First-principles data

crystal  symmetry  case  theory  remark  result  measured
HfMn2As2  I4/mmm  biaxially strained by +1% in the (110) plane  r²SCAN+SOC  -  DOS near E_F (about ±0.2 eV) 0.772 states/eV per atom; strain energy 2.130 meV per atom; mean biaxial stress (tension positive) 2.156 GPa  -
CaRhF6  R-3m  -  TM  doubtful: it includes the strain energy of another functional's geometry  formation energy -2.45 eV atom⁻¹  -
Ba4N2S  Fd-3m  -  PET-OMAD-S (machine-learned potential)  -  lowest ω_opt(Γ) (< 0 if imaginary) 29.05 cm^-1  -
Sr3Ta2O3S4  P6_3  -  DFT-HSE06  -  calculated E_gap 0.00 eV  -
Mg2NiSe4  Imma  -  DFT-r2SCAN  -  DOS near E_F (about ±0.4 eV) 0.491 states/eV per atom  -
α-PbO2-type SnO2  Pbcn  -4.5% biaxial strain in the (100) plane  SCAN  -  conduction-band effective mass 0.21 m_e  unstrained SnO2 (P42/mnm): electron mass = 0.3 m_e (density-of-states)
Rb2SnCl6  Fm-3m  on the lattice of K2SnCl6  DFT-PBEsol  doubtful  directional harmonic mean hole mass ⟨1/m_h*⟩⁻¹ 1.304 m_e  -
iron (Fe)  Fm-3m  -  DFT (LDA)  doubtful  magnetic moment 0.00 μB per atom  Fe (bcc ferrite (α)): saturation moment per atom = 2.22 μB
Mn2Ga3  P-3m1  -  MS2  -  DOS near E_F (about ±0.2 eV) 0.721 states/eV per atom; spin polarisation of the electronic states near the Fermi level 20.27 %; highest spin moment of any atom 1.901 μB  -
GdCoPb5  P4/mmm  biaxially strained by -1% in the (001) plane  DFT-PBEsol  -  DOS near E_F (about ±0.2 eV) 0.707 states/eV per atom; spin polarisation of the electronic states near the Fermi level -22.79 %; highest spin moment of any atom 6.920 μB; strain energy 1.501 meV per atom; mean biaxial stress (tension positive) -0.899 GPa  -
Bi2Ir2O7  Fd-3m  +0.75% biaxial strain in the (111) plane  WC  -  calculated E_gap 0.00 eV  unstrained Bi2Ir2O7 (Fd-3m): band gap = 0 eV (a metal, no gap)
LaZn2GeSb  P4/nmm  -  DFT-r2SCAN  -  mass per unit volume 6.875 g/cc; mean nearest-neighbour distance 2.750 Å; unit-cell parameter a 4.792 Å; cell parameter along the c axis 9.762 Å; mean radius of the first coordination shell around the zinc site 2.648 Å  -